GGA-PBEsol gives AlAs (aluminum arsenide) (using the GaAs cell parameters) a calculated band gap E_g of 1.3 eV. When unstrained AlAs (zincblende, F-43m) is measured, the band gap is 2.15 eV (300 K, indirect).
GGA-PBEsol predicts that CuAu-ordered GaAlN2 [P-4m2] has an E_f of -1.0 eV/atom.
GGA-PBEsol predicts that NiCuAl2 [P4/mmm] (on the lattice of PtCuAl2) (remark: without LO-TO splitting) has a top zone-centre optical mode of 298 cm^-1.
SevenNet-0 (machine-learned potential) gives TiCu [Pmma] (remark: doubtful: it relaxed to a cell whose proportions differ from the given one's by over 8%) a cell volume per atom of 15 Å³/atom. Experimentally, TiCu (P4/mmm) has a volume of 14.08 Å³/atom (diffraction).